Computed values

cuprite-type Ag2O; r²SCAN; theoretical minimum direct energy gap: 0.240 eV; vs experiment: band gap 1.4 eV (direct, approximate)
zinc-blende HgSe (F-43m), +4.5% biaxial strain in the (001) plane, other dimensions held; r²SCAN (remark: without LO-TO splitting); maximum zone-center phonon frequency (no LO-TO splitting): 90 cm^-1; vs experiment: unstrained HgSe (F-43m): highest zone-centre phonon 133 cm⁻¹ (90 K, Raman scattering)
trigonal Zn5HgS6 (P3m1, #156); Stillinger-Weber (force field); elastic stiffness coefficient c44: 20.74 GPa; Poisson's ratio (Voigt–Reuss–Hill average): 0.367; longitudinal sound speed in the polycrystalline material: 4.735 km s⁻¹; transverse elastic wave velocity in the polycrystal: 2.171 km s⁻¹; ΘD (elastic): 265.6 K
CoFe (Cmmm); GGA-PBEsol; longest Co–neighbour distance in the first coordination sphere: 2.439 Å
PtSe2, two-dimensional structure, +4.8% biaxial strain in its plane; HSE; electron affinity: 4.57 eV
β-GaSe (P63/mmc), +1.2% biaxial strain in the (0001) plane; PBEsol+D3(BJ); electron effective mass: 0.08 m_0; vs experiment: unstrained GaSe (hexagonal, P63/mmc): electron mass 0.5 m_e (in the basal plane)
Sr2ZrRuO6 (C2/m), -1.5% uniaxial strain along [100]; GGA-PBE; theoretical band gap: 0.00 eV
Si6C5Ge (P3m1), at 4.5 GPa; LDA; DOS within ~0.4 eV of EF: 0.139 states/eV per atom
wurtzite CdSe, +0.8% biaxial strain in the (11-20) plane; bond-order (force field) (remark: without LO-TO splitting); maximum zone-center phonon frequency (no LO-TO splitting): 226 cm^-1
orthorhombic ZrWS2 (Pmm2, #25), -3% uniaxial strain along [010], other dimensions held; rev-vdW-DF2; DOS within ~0.2 eV of EF: 0.486 states/eV per atom; mean carrier speed at the Fermi energy: 5.011 10⁵ m/s; uniaxial stress (tension positive): -10.93 GPa
monoclinic Hf3ZrO8 (C2/m, #12); r²SCAN; theoretical band gap: 4.39 eV
trigonal BeZn3S4 (P3m1, #156), +1% biaxial strain in the (11-20) plane; r²SCAN; electron effective mass: 0.23 m_0
Ti3Pd3Ga2B (Amm2); PET-OMat-S (machine-learned potential); formation enthalpy: -0.47 eV per atom
chalcopyrite ZnGeP2 (I-42d, #122); LDA; atomic volume: 19.2 Å³ per atom; vs experiment: volume 20.05 Å³/atom (diffraction)
trigonal PbReS2Se2 (P3m1, #156); LDA; theoretical band gap: 0.00 eV
rhombohedral Hf4WSi5 (R-3m, #166), at 6 GPa; r²SCAN; DOS within ~0.2 eV of EF: 0.226 states/eV per atom
zincblende GaN, +0.8% biaxial strain in the (001) plane; GW (G₀W₀@PBE); theoretical band gap: 2.81 eV; vs experiment: unstrained GaN (cubic, F-43m): band gap 3.3 eV
In2GaAlO6 (P-6m2); MACE-MPA-0+D3(BJ) (machine-learned potential); formation enthalpy: -2.23 eV per atom
Rh21Pd6Ni (P4mm); GGA-PBE; atomic volume: 14.2 Å³ per atom
trigonal InGaSb2 (P3m1, #156); GGA-PBEsol; atomic volume: 31.6 Å³ per atom
ilmenite-type LiNbO3; vdW-DF-cx; theoretical minimum direct energy gap: 3.824 eV; vs experiment: LiNbO3 (R3c): smallest direct gap 3.9 eV (single crystal, 298 K, direct transition)
ZrGe3Si2N8 (C2), +3% biaxial strain in the (001) plane; HSE06@PBE; theoretical minimum direct energy gap: 3.067 eV
Ge2SeTe, sheet, +6% biaxial strain in its plane; r²SCAN+rVV10; ⟨dNN⟩: 2.609 Å; vertical distance between the top and bottom atoms: 8.764 Å; minimum distance from Se to its nearest neighbors: 2.509 Å; longest Se–neighbour distance in the first coordination sphere: 2.688 Å
tetragonal FePtNi2 (P4mm, #99); MACE-MPA-0 (machine-learned potential); atomic volume: 12.6 Å³ per atom